Simulation summary

formula & space group & theory & ν$_{VRH}$ & longitudinal wave velocity of the polycrystalline aggregate [km/s] & transverse wave speed c$_{T}$ in a polycrystalline solid [km/s] & Debye temperature from elastic constants [K] & lab value \\
\hline
CsSrI$_{3}$ (cesium strontium iodide) & Pm$\bar{3}$m, #221 & AM05 & 0.318 & 2.562 & 1.323 & 119.2 & - \\
MgAg$_{2}$ & Fd$\bar{3}$m, #227 & r2SCAN & 0.348 & 4.078 & 1.970 & 245.8 & - \\
B20 PtAl & - & r2SCAN & 0.320 & 5.002 & 2.572 & 351.7 & - \\
rock salt lead(II) telluride & - & vdW-DF-cx & 0.245 & 3.180 & 1.849 & 187.8 & Poisson's ratio 0.27 (cubic, 293 K, polycrystal average from single-crystal data), longitudinal speed of sound 2900 m/s (NaCl type), transverse speed of sound 1610 m/s (rock-salt, ultrasonic), Debye temperature 135.2 K (rocksalt, overall value, powder X-ray diffraction) \\
MgTiO$_{3}$ (magnesium metatitanate) & Pm$\bar{3}$m, #221 & PBEsol & 0.297 & 9.353 & 5.027 & 750.4 & MgTiO3 (R-3): Debye temperature 687 K (from elastic constants, from the density and sound velocities measured by Liebermann); MgTiO3 (ilmenite structure, R-3): longitudinal speed of sound 8.38 km/s (polycrystal), transverse speed of sound 4.49 km/s (polycrystal) \\
cubic strontium titanium oxide & - & PBE & 0.236 & 7.948 & 4.674 & 669.1 & Poisson's ratio 0.226 (perovskite, 298 K, Hill average of single-crystal elastic constants, ultrasonic pulse), longitudinal speed of sound 8.029 km/s (perovskite, 298 K, Hill average of single-crystal elastic constants, ultrasonic pulse), transverse speed of sound 4.778 km/s (perovskite, cubic, 298 K, Hill average of single-crystal constants, ultrasonic pulse), Debye temperature 433 K (oxygen-deficient, n-type) \\
GeTiO$_{3}$ & Pm$\bar{3}$m, #221 & PBE & 0.302 & 7.814 & 4.158 & 609.2 & - \\
NaCl-type yttrium antimonide & - & r2SCAN & 0.241 & 4.471 & 2.611 & 277.6 & - \\